| crystal | space group | experiment | theory | mean atomic volume [Å3/atom] |
|---|---|---|---|---|
| CaMg2Sb2 | #164 | volume 28.51 Å³/atom (diffraction) | PET-OMAD-S (machine-learned potential) | 27.7 |
| AlWCN | #156 | - | PBEsol | 11.7 |
| L12 TiPd3 | - | volume 13.94 Å³/atom (diffraction) | r²SCAN | 14.7 |
| ScRh3 | #221 | volume 14.83 Å³/atom (diffraction) | PET-OMAD-S (machine-learned potential) | 14.5 |